Experiment gives unstrained TiSe2 (1T high-temperature phase, P-3m1) a = 3.539, c = 6.008 Å (single crystal, 300 K, synchrotron single-crystal XRD). Experiment gives unstrained TiSe2 (hexagonal, P-3m1) a density of 5.26 g/cm³.
Task: estimate the PBE+D3(BJ) result for 1T-TiSe2 (-1.6% biaxial strain in the (0001) plane).
Answer: cell parameter a 3.426 Å, c-axis length 5.911 Å, crystallographic density Dx 5.689 g/cm3, average nearest-neighbor distance ⟨dNN⟩ 2.531 Å, shortest Se nearest-neighbour distance 2.531 Å and longest Se–X distance (X = first-shell neighbor) 2.531 Å

Task: estimate the HSE06@PBE result for Zn2SSe [P3m1] (+1% biaxial strain in the (0001) plane).
Answer: computed band-gap energy 2.54 eV

Task: estimate the PBEsol result for tetragonal MoRe2O9 [P4/mmm].
Answer: volume 13.4 Å³ per atom

Q: What does PBEsol give for CsPbIClBr [Pmmm]?
A: The hole effective mass (harmonic mean over directions) is 0.140 m_0, the modulus of rigidity (Hill average) is 8.65 GPa, the E_Hill is 22.82 GPa, the ν_VRH is 0.320 and the aggregate compressional wave velocity VP is 2.651 km s⁻¹.